compound, symmetry, system, experiment, theory, remark, result
face-centered cubic gold, -, "(111) slab, 7.1 Å film", "Au (fcc, Fm-3m): mean surface energy = 1.4 J/m² (solid surface tension)", PBE+D4, doubtful: it includes the strain energy of another functional's geometry, surface energy γ 1.29 J m⁻²
hexagonal zinc selenide, -, "(101̄0) slab, 6.9 Å film", "ZnSe (F-43m): surface energy = 0.6 J/m² ((110) face, fracture energy, fracture experiments)", LDA, -, surface energy γ 0.46 J m⁻²
orthorhombic ordered Hf₀.₅Zr₀.₅Si, "Pmc2₁, #26", -, -, PET-MAD-S 1.6 (machine-learned potential), -, lowest zone-center optical phonon frequency (negative if imaginary) 108.7 cm^-1
RbAuBr3, C2/m, -, volume = 33.93 Å³/atom (diffraction), PBEsol, -, volume per atom 32.4 Å3/atom
tetragonal WGeSi, "I4mm, #107", -, -, PBE, -, formation energy per atom -0.11 eV/atom
Al2PAs, Pm, -, -, PBEsol, -, calculated width of the largest electronic gap close to EF 1.188 eV; calculated ε(lowest unoccupied) − ε(highest occupied) 1.188 eV
monoclinic NbW₂Si₆, "C2/m, #12", "(001) slab, 13.5 Å film", -, PBE, -, surface energy γ 2.51 J m⁻²
trigonal ZrSSe, "P3̄m1, #164", "sheet, 4 layers", -, rSCAN, -, VBM depth below vacuum 6.10 eV
CrB-type yttrium monosilicide, -, "(100) slab, 8.6 Å film", -, PET-OMAD-S (machine-learned potential), -, surface energy γ 1.53 J m⁻²
tetragonal ordered ZrGe₀.₅Si₀.₅O₄, "I4̄, #82", "substitutional Ta impurity at the Zr site (Ta_Zr) (site 1 of 2), 1 in 8", -, PBE, -, total magnetization of the cell 1 Bohr magnetons; highest spin magnetic moment among all atomic sites 0.629 Bohr magnetons
anatase titanium dioxide, "I4₁/amd, #141", "neutral vacant O site (Va_O), 30-atom cell", "undoped TiO2 (anatase, I41/amd): band gap = 3.2 eV", HSEsol, "doubtful: the moment doesn't fit the electron count, so bands are partly filled on this k-mesh", calculated width of the largest electronic gap close to EF 3.352 eV; calculated ε(lowest unoccupied) − ε(highest occupied) 0.000 eV; total magnetization of the cell 1.75 Bohr magnetons; highest spin magnetic moment among all atomic sites 0.156 Bohr magnetons
hexagonal Mn₃Ga, "P6₃/mmc, #194", -, -, PBEsol, not the ground state; doubtful: it includes the strain energy of another functional's geometry, formation energy per atom 0.01 eV/atom
monoclinic ordered In₀.₇₅Ga₀.₂₅S, "Pm, #6", -, -, PBE+D3, -, me* 0.16 m0
B3 aluminum antimonide, -, "(110) slab, 13.1 Å film", "bulk AlSb (F-43m): band gap = 1.63 eV (300 K, bulk)", GLLB-SC, -, calculated energy gap 1.43 eV
orthorhombic AuCuSn₈, "C222, #21", -, -, PBE, -, lattice constant a 6.549 Å; lattice parameter b 11.83 Å; unit-cell parameter c 6.585 Å; ρ_calc 7.878 g cm⁻³; mean NN distance 2.823 Å; minimum distance between any two atoms 2.811 Å
hexagonal ordered TaW₀.₅Mo₀.₅N₂, "P6̄m2, #187", "neutral vacant Mo site (Va_Mo), 32-atom cell", -, PBE, -, D(E) averaged from about 0.4 eV below to about 0.4 eV above EF 0.366 states/eV per atom
rhombohedral K₄ZnAsP, "R3m, #160", -, -, PBEsol, doubtful, harmonic mean of the directional hole effective masses 2.268 m0
trigonal ordered In₀.₅Al₀.₅N, "P3m1, #156", "neutral vacant N site (Va_N) (site 4 of 6), 36-atom cell, from the pure elements", -, PBE, -, ΔEf 0.95 eV
FeB-type titanium monosilicide, -, "(010) slab, 7.2 Å film", -, LDA, -, work function Φ 4.21 eV
trigonal GaAlNAs, "P3m1, #156", "neutral vacant N site (Va_N) (next to 1 Al and 3 Ga), 32-atom cell, from the pure elements", -, PBE, doubtful: it includes the strain energy of another functional's geometry, ΔEf 2.73 eV
monoclinic ordered W₀.₇₅Mo₀.₂₅S₁.₅Se₀.₅, "Cm, #8", "sheet, 1 layer", -, PBE+D3(BJ), -, mean NN distance 2.427 Å; vertical distance between the top and bottom atoms 3.311 Å; lattice constant a 3.188 Å; lattice parameter b 11.04 Å
matlockite-type SrFBr, P4/nmm, "(100) surface, 10.4 Å film", -, PBE0@PBE, -, electron affinity 1.05 eV
NbCoNiSi2, I-4m2, "(100) surface, 3.6 Å film", -, PBE, -, work function Φ 4.54 eV
trigonal LuAl₃N₄, "P3m1, #156", -, -, PBEsol, -, lattice constant a 3.232 Å; unit-cell parameter c 10.47 Å